Simulation summary

YZn in Pm-3m, with the lattice vectors of MgY | LDA | mean density of states in a window of roughly ±0.2 eV centred on EF: 1.174 states/eV per atom | mean Fermi velocity ⟨vF⟩: 3.120 10⁵ m/s
AuPdZr2 in Fm-3m | rSCAN | mean density of states in a window of roughly ±0.2 eV centred on EF: 1.137 states/eV per atom | mean Fermi velocity ⟨vF⟩: 4.049 10⁵ m/s
WTa2S5Te in P3m1 | r2SCAN+D3(BJ) | mean density of states in a window of roughly ±0.2 eV centred on EF: 0.686 states/eV per atom
ordered ZnGa0.5Al0.5 in C2/m, external pressure of 4 GPa | AM05 | mean density of states in a window of roughly ±0.2 eV centred on EF: 0.297 states/eV per atom | mean Fermi velocity ⟨vF⟩: 13.65 10⁵ m/s
AgAuPdSn2 in P3m1, with the lattice vectors of PdAuCuSn2 | r2SCAN+SOC | mean density of states in a window of roughly ±0.2 eV centred on EF: 0.278 states/eV per atom
Sr2N2Cl in C2/c, -2% biaxial strain in the (001) plane | HSE06 | mean density of states in a window of roughly ±0.2 eV centred on EF: 0.118 states/eV per atom | energy difference ΔE with respect to the unstrained lattice: 4.615 meV atom⁻¹ | mean in-plane stress (negative in compression): -2.076 GPa
IrV3Zr2 in R-3m | optB88-vdW | mean density of states in a window of roughly ±0.2 eV centred on EF: 0.750 states/eV per atom
Cu4GaMgZn2 in P4/mmm | PBEsol | mean density of states in a window of roughly ±0.2 eV centred on EF: 0.220 states/eV per atom
CuPdSi2 in P4/mmm | AM05 | mean density of states in a window of roughly ±0.2 eV centred on EF: 0.381 states/eV per atom
AgHf2Zr in P4/mmm, with the lattice vectors of Hf2NbAg | HSE06 | mean density of states in a window of roughly ±0.2 eV centred on EF: 0.921 states/eV per atom | mean Fermi velocity ⟨vF⟩: 3.791 10⁵ m/s
BaC2Fe2 in I4/mmm | PBEsol | mean density of states in a window of roughly ±0.2 eV centred on EF: 0.659 states/eV per atom | polycrystalline shear modulus in the Voigt-Reuss-Hill approximation: 70.37 GPa | VRH-averaged elastic modulus E: 179.0 GPa | single-crystal elastic constant C11: 292.8 GPa | single-crystal elastic constant C12: 102.2 GPa | single-crystal elastic constant C13: 64.24 GPa
Ir, -1.6% equibiaxial strain in (111) | vdW-DF2 | mean density of states in a window of roughly ±0.2 eV centred on EF: 1.112 states/eV per atom | mean Fermi velocity ⟨vF⟩: 6.766 10⁵ m/s | free-carrier plasma energy averaged over all directions: 9.805 eV | ħω_p,ab: 9.816 eV | ħω_p,c: 9.784 eV | (ρλ)_avg over directions: 3.867 10⁻¹⁶ Ω m²; vs measured: Ir (Fm-3m): product of resistivity and mean free path = 3.8 10⁻¹⁶ Ω m² (film, 295 K, by Fuchs' model, Fuchs-Sondheimer fit of resistivity against thickness)